DFT results

[PET-MAD-S 1.6 (machine-learned potential)] RbLaSTe in R3m: bulk elastic modulus = 32 GPa
[PBEsol] GeO₂ in Ima2, uniaxial strain ε = +2% along [100]: ε(0) = 4.5; vs experiment: unstrained GeO2 (P42/mnm): static permittivity = 14.5 (single crystal, in the basal plane, infrared reflectance)
[PBEsol] Sn3Si6C in Imm2, +2% biaxial strain in the (001) plane: cell volume per atom = 22.0 Å³ per atom
[r2SCAN] Co₃Ag₂Ni₃ in P3m1: DOS within ~0.2 eV of E_F = 0.926 states/eV per atom, degree of spin polarisation around E_F = -69.87 %, maximum site-projected spin moment = 2.069 μ_B
[LAK] KNaMg₂Bi₂ in P4mm (remark: doubtful: the gap is so narrow that the bands may be inverted): m_e* = 0.04 m0
[RPA@r²SCAN] Ta₃W₂Ru in P4/mmm: formation energy = -0.23 eV/atom
[HSE06] Rh2CuAl in Fm-3m: cell volume per atom = 12.9 Å³ per atom
[PBEsol] antifluorite Mg₂Ge (remark: without LO-TO splitting): ω_max(Γ) = 254 cm^-1
[HSE06] Sc₂Co₃Ga in R-3m, uniaxial strain ε = +1% along [1-100] (remark: without LO-TO splitting): ω_max(Γ) = 364 cm^-1
[PBEsol] Ba₂AuCu in Fm-3m: bulk elastic modulus = 34 GPa
[r2SCAN] ordered NbW₀.₅Mo₀.₅ in P4mm: intrinsic resistivity at 300 K = 5.0 μΩ cm
[r2SCAN] CdGa₂SiAs₄ in I-42m: D_calc = 5.149 g cm⁻³, average nearest-neighbor distance = 2.421 Å, unit-cell edge length a = 5.781 Å, c lattice constant = 11.19 Å, Si-site bond length averaged over the 4 nearest neighbours = 2.362 Å
[r²SCAN+D3(BJ)] GaInS₃ in Cmc2₁: calculated energy band gap = 2.28 eV; vs experiment: GaInS3 (P61): band gap = 2.73 eV (imaging spectroscopic ellipsometry)
[LDA] InAlPAs in P-4m2: cell volume per atom = 23.5 Å³ per atom
[r2SCAN] HgMoO₄ in C2/c, biaxial ε_∥ = -1.2%, (100) plane: lowest q = 0 optical phonon frequency ν_opt (minus sign if imaginary) = 65.36 cm^-1, average high-frequency dielectric constant = 5.042, direction-averaged n(0) = 2.245
[PET-OMat-S (machine-learned potential)] MgSnN₂ in R3m: cell volume per atom = 14.5 Å³ per atom
[r2SCAN] NbPd2Al3 in P4/mmm: unit-cell edge length a = 2.961 Å, c lattice constant = 10.27 Å, D_calc = 7.129 g cm⁻³, average nearest-neighbor distance = 2.660 Å
[HISS] SnS in P6₃mc: calculated smallest direct gap = 0.921 eV; vs experiment: SnS (orthorhombic, Pnma): smallest direct gap = 1.3 eV (bulk)
[PBEsol] CuIn4Sb in C2/m: D_calc = 7.476 g cm⁻³, average nearest-neighbor distance = 2.813 Å, unit-cell edge length a = 6.073 Å, c lattice constant = 4.445 Å, β (conventional cell) = 115.8 deg, Cu-site bond length averaged over the 12 nearest neighbours = 3.244 Å
[r2SCAN] SrLaAu₂P₂ in P-3m1, with the lattice vectors of SrLaPt₂P₂: lowest q = 0 optical phonon frequency ν_opt (minus sign if imaginary) = 56.87 cm^-1
[HSE06] BaCaMg in Imma (remark: doubtful: it includes the strain energy of another functional's geometry): formation energy = -0.02 eV/atom
[HSE06+D3(BJ)] NbHgI₄ in C2/m: formation energy = -0.62 eV/atom
[PBEsol] CdZn₃SeTe₃ in Pmm2, with the lattice vectors of MgZn₃SeTe₃: calculated smallest direct gap = 0.959 eV
[SG4] Mg₅ZnTe₆ in P-31m, uniaxial ε_[0001] = +2%, ε_⊥ = 0: lowest q = 0 optical phonon frequency ν_opt (minus sign if imaginary) = 49.80 cm^-1